Computed values

WC run on rock-salt SnTe in Fm-3m, +1% biaxial strain in the (001) plane finished: volume = 32.4 A^3/atom [expt.: unstrained SnTe (Fm-3m): volume 31.55 Å³/atom (diffraction)]